DFT results

Compound, Symmetry, System, lab value, Method, Remark, Result
copper aluminum sulfide, No. 5, -, -, PET-OMAD-S (machine-learned potential), -, modulus of rigidity (Hill average) 12.02 GPa; isotropic Young's modulus in the Voigt–Reuss–Hill (VRH) scheme 31.92 GPa; Voigt-Reuss-Hill Poisson ratio ν_VRH 0.328; longitudinal wave velocity of the polycrystalline aggregate 3.858 km s⁻¹; isotropic aggregate V_S 1.951 km s⁻¹; θ_D from elastic constants 238.6 K
ordered Rb2S0.5Se0.5, No. 123, "+1% biaxial strain in the (001) plane, other dimensions held", -, GAM, -, static ε_r 6.6
Cs2TeBr4I2, No. 139, -, -, hybrid DFT (HSE06), without LO-TO splitting, top zone-centre optical mode 184 cm^-1
MgGa2PbN4, No. 121, -, -, LC-ωPBE, -, calculated energy band gap 6.52 eV
Cu2ZnSnS3Se, No. 1, +1% uniaxial strain along [010], -, DFT (r2SCAN), -, "total energy per atom referenced to zero strain 0.337 meV atom⁻¹; uniaxial stress (+ tensile, − compressive) 0.525 GPa"
barium silicofluoride, No. 166, +2% uniaxial strain along [0001], unstrained BaSiF6 (R-3m): volume 13.08 Å³/atom (diffraction), DFT (r2SCAN), -, volume per atom 13.2 Å^3/atom
Ti4InGeN2, No. 187, -, -, DFT (r2SCAN), -, formation energy from the elements -1.26 eV atom⁻¹
RbC2N2Br, No. 12, -2.25% biaxial strain in the (001) plane, -, hybrid DFT (HSE06), -, calculated energy band gap 6.66 eV
Ba2SnI6, No. 12, on the lattice of Sr2SnI6, -, rVV10, -, calculated smallest valence-to-conduction band gap at the same k-point 2.380 eV
NiO2F, No. 20, -, -, DFT (r2SCAN), without LO-TO splitting, top zone-centre optical mode 1075 cm^-1
ordered Mg0.4Cd0.6S0.8Se0.2, No. 160, -, -, r²SCAN+SOC, -, volume per atom 24.9 Å^3/atom
CaMg2PAs, No. 156, -, -, DFT (r2SCAN), -, electron effective mass 0.40 m_e